Calculated properties

RbAsCl4 (C2) by SevenNet-l3i5 (machine-learned potential) (remark: doubtful: it relaxed to a cell whose proportions differ from the given one's by over 8%) → formation energy -1.18 eV per atom
Ga7AsSb6 (I-4m2), on the lattice of In7AsSb6 by HISS+SOC (remark: doubtful: so small a gap may close between the k-points) → theoretical band gap 0.06 eV
WMo4Si3 (I4/mcm) by PET-MAD-S 1.6 (machine-learned potential) → elastic constant C44 105.0 GPa, Poisson's ratio (Hill average) 0.271, longitudinal speed of sound in a polycrystal 6.428 km/s, transverse speed of sound in a polycrystal 3.604 km/s, elastic Debye temperature 491.9 K
In5N3P2 (R3m) by DFT (r2SCAN) → formation energy -0.05 eV per atom
MgAg2SiO4 (I-4), at 6 GPa by DFT (r2SCAN) → volume 12.3 Å³ per atom
TiRhCuSn (F-43m) by PET-MAD-S 1.6 (machine-learned potential) (remark: doubtful: the cell is unstable against strain in DFT) → bulk modulus 154 GPa
Bi2S2ICl (P3m1) by DD-RSH-CAM → theoretical smallest direct gap 2.092 eV
Zn3Be2Te5 (R3m) by DFT (r2SCAN) → theoretical smallest direct gap 2.362 eV; vs measured: Zn3Be2Te5 (alloy, F-43m): smallest direct gap 2.97 eV (film, doped, 295 K, optical absorption edge)